Simulation summary

SnCd3STe3 (Pm), on the lattice of SnGe3STe3
functional: DFT (PBEsol)
calculated band gap: 0.00 eV

Y4FeRuNi2 (I4/mmm), -2.25% biaxial strain in the (110) plane
functional: MS-B86bl
calculated band gap: 0.00 eV

SrC2 (C2/m)
functional: DD-r²SCANH
calculated band gap: 4.99 eV

As2Se3 (Pnma)
functional: r²SCAN+rVV10
calculated band gap: 0.88 eV
measured: As2Se3 (amorphous): optical gap 1.76 eV (300 K, liquid quenched)

NbPSe (Immm)
functional: HSE06 hybrid DFT
calculated band gap: 0.00 eV

Ta3NbAs4Se4 (Pm)
functional: HSE03
calculated band gap: 0.00 eV

RaAuOF (P4/nmm)
functional: HSE12s
calculated band gap: 0.77 eV

BiSbOS2 (P4/nmm), +1.5% biaxial strain in the (001) plane
functional: HISS+SOC
calculated band gap: 0.59 eV

ScGe2 (Cmcm), +2% biaxial strain in the (001) plane, other dimensions held
functional: r2SCAN meta-GGA
calculated band gap: 0.00 eV
measured: unstrained ScGe2 (Cmcm): band gap 0 eV (a metal, no gap)

Zr2N2Se (P6_3/mmc), +0.5% biaxial strain in the (0001) plane
functional: HISS
calculated band gap: 1.56 eV

Pt3In4 (R-3m), on the lattice of Rh3In4
functional: HISS
calculated band gap: 0.00 eV

MgZnCd5Te7 (Cm)
functional: HSE06 hybrid DFT
calculated band gap: 1.90 eV

body-centered tetragonal ZnO
functional: r2SCAN meta-GGA
calculated band gap: 1.20 eV
measured: ZnO (phase not stated): band gap 3.4 eV (bulk, experimental value)

AgAuN4Te2 (P-1), -0.75% uniaxial strain along [010]
functional: HISS
calculated band gap: 0.69 eV

ZrGaCd2 (I4/mmm), on the lattice of ZrGaTl2
functional: HSE06 hybrid DFT
calculated band gap: 0.00 eV

α-Ga2O3 (R-3c), +3% biaxial strain in the (10-10) plane, other dimensions held
functional: MS1
calculated band gap: 2.47 eV
measured: unstrained Ga2O3 (α, corundum, R-3c): band gap 5.1 eV

CaGa2As2 (R-3m)
functional: GW (G0W0 from r²SCAN)
calculated band gap: 0.52 eV

InAl2P3 (I-4m2)
functional: DD-PBE0
calculated band gap: 2.16 eV

Sr2CaCu (P4mm)
functional: HISS
calculated band gap: 0.00 eV

CdMgSe2 (P4/mmm)
functional: MS2
calculated band gap: 0.00 eV

Mg2AgGaTe4 (I-42m), +4.5% uniaxial strain along [001]
functional: DFT-LDA
calculated band gap: 1.13 eV

SrO2 (Cmcm), on the lattice of CaO2
functional: HSEsol
calculated band gap: 4.69 eV

Pb2MgSnSe4 (P2/m)
functional: B1WC
remark: doubtful: the k-points may have missed a band edge, or a crossing of bands
calculated band gap: 0.47 eV

SnGe2Si5 (P-42m), +2% uniaxial strain along [001], other dimensions held
functional: r²SCAN0
calculated band gap: 1.47 eV

trigonal BaSi2 (P-3m1)
functional: HSE06 hybrid DFT
calculated band gap: 0.00 eV
measured: BaSi2 (phase not stated): band gap 1.3 eV (indirect, approximate)

RePt5 (Cmmm)
functional: SOGGA
calculated band gap: 0.00 eV

Cd4ZnHgSe6 (P1)
functional: rVV10
remark: doubtful: the gap is so narrow that the bands may be crossed or inverted
calculated band gap: 0.07 eV

Mg2Si (Fm-3m), +1% biaxial strain in the (111) plane
functional: r²SCAN0
calculated band gap: 1.30 eV
measured: unstrained Mg2Si (antifluorite, Fm-3m): band gap 0.77 eV (0 K, indirect)

Zr2CN4 (P-3m1)
functional: HSE06 hybrid DFT
calculated band gap: 3.05 eV

half-Heusler MnCoTe, +3% uniaxial strain along [111], other dimensions held
functional: PBEsol+DMFT
calculated band gap: 0.00 eV

TiVMo2O6 (R3), +3.6% biaxial strain in the (0001) plane, other dimensions held
functional: vdW-DF-C09
remark: doubtful
calculated band gap: 0.00 eV

PbZnSeTe (R3m)
functional: HSE06 hybrid DFT
calculated band gap: 1.25 eV